Simulation summary

Q: What does HSE06 hybrid DFT give for Y$_{16}$Bi$_{15}$CrO$_{48}$ in P1, #1?
A: The calculated VBM–CBM gap is 3.9 eV.

Q: What does r2SCAN+rVV10 give for the La$_2$Zn$_5$Al (1 5 0) surface in Cmcm, #63?
A: The electron work function is 3.6 eV.

Task: estimate the r2SCAN meta-GGA result for Mg$_2$Ge$_3$O$_8$ in P4$_3$32, #212.
Answer: heat of formation -2.2 eV atom⁻¹

Q: What does r2SCAN meta-GGA give for Ho8Ni16Al40C in Fmmm (no spin)?
A: The mass per unit volume is 5.39 g/cc and the total DOS at the Fermi energy is 0.302 per eV per atom.

Task: estimate the r2SCAN meta-GGA result for RbCu$_3$S$_2$ in C2/m, #12.
Answer: heat of formation -0.6 eV atom⁻¹

Task: estimate the r2SCAN meta-GGA result for Ti5VC3 in C2/m.
Answer: bulk elastic modulus 203 GPa

Task: estimate the the study of a defect (r2SCAN, against HSE06's band edges) result for H in an interstitial position in Li$_3$La$_2$(BO$_3$)$_3$ in P2$_1$/c, #14.
Answer: formation energy of the defect with the Fermi level at mid-gap, under growth conditions that favour it 1.50 eV

Task: estimate the DFT-LDA result for fluorite-type PtSn$_2$.
Answer: average energy of a set of vacancies 0.67 eV

Q: What does r2SCANh give for stannite Cu$_2$HgSnS$_4$?
A: The calculated VBM–CBM gap is 0.6 eV.
In the lab, Cu2HgSnS4 (I-42m) shows a band gap of 0.9 eV (powder, diffuse reflectance).

Task: estimate the r2SCAN meta-GGA result for the CaBiTaO$_5$ (2 1 $\bar{1}$) surface in P1, #1.
Answer: surface energy γ 0.8 J/m2

Q: What does r2SCAN meta-GGA give for the B2 ScCu (1 1 0) surface?
A: The NH$_3$ adsorption energy ΔE$_{ads}$ in the molecular state from r2SCAN is -1.01 eV.

Q: What does r2SCAN+rVV10 give for In$_2$V$_2$O$_7$ in C2/m, #12?
A: The V/N is 13 Å^3/atom.

Q: What does r2SCAN+rVV10 give for Eu$_2$MgZn in P4/mmm, #123?
A: The mass per unit volume is 5.78 g/cc, the formation energy with respect to competing phases is -3 meV per atom, the cohesive energy E$_c$ is 2.28 eV atom⁻¹ and the total DOS at the Fermi energy is 0.75 per eV per atom.

Q: What does HSE06+D3 give for ZnAlAsSe in R3m, #160?
A: The net spin moment is 0.0 Bohr magnetons per atom.

Q: What does HSE06, as a correction to r2SCAN+rVV10 give for the RbAlMo$_2$O$_8$ (0001) surface in P$\bar{3}$m1, #164 (against: CdTe)?
A: The IP (HSE06) is 7.18 eV and the E$_{vac}$ − E$_C$ (HSE06) is 1.77 eV.

Q: What does r2SCAN meta-GGA give for DyPtAs in P6$_3$/mmc, #194?
A: The heat of formation is -1.4 eV atom⁻¹.

Task: estimate the r2SCAN meta-GGA result for GdMoB4 in Pbam (remark: the magnetic order is undecided).
Answer: net spin moment 1.2 Bohr magnetons per atom

Q: What does r2SCAN meta-GGA give for PdCrW$_2$O$_8$ in Cmmm, #65?
A: The bulk elastic modulus is 210 GPa.

Task: estimate the DFT (PBEsol) result for VCr in Pm$\bar{3}$m, #221.
Answer: heat of formation -0.1 eV atom⁻¹

Task: estimate the G₀W₀@r2SCAN result for HfSiO$_4$ in I4$_1$/amd, #141 (start: r²SCAN).
Answer: smallest direct quasiparticle gap from G0W0 on top of r2SCAN 8.58 eV and smallest vertical gap minus band gap by single-shot GW on r2SCAN orbitals 0.36 eV

Q: What does r2SCANh give for WCd$_7$Zn$_8$Sn$_{16}$Sb$_{32}$ in P$\bar{4}$, #81?
A: The heat of formation is -0.1 eV atom⁻¹.

Q: What does r2SCAN meta-GGA give for the CaSnGeO$_5$ (1 0 0) surface in C2/c, #15?
A: The ionization energy is 6.7 eV.

Q: What does r2SCAN meta-GGA give for the Ru$_2$Ir$_3$ (3 1 1) surface in C2/c, #15?
A: The electron work function is 5.2 eV.

Q: What does r2SCAN meta-GGA give for O in an interstitial position in HfNbC in Pmn2$_1$, #31?
A: The E$_b$ of one added O atom is 4.40 eV, the change in cell volume induced by one extra oxygen atom is -1.3 Å³ and the change in total magnetic moment of the cell on adding one O atom is 0.00 Bohr magnetons.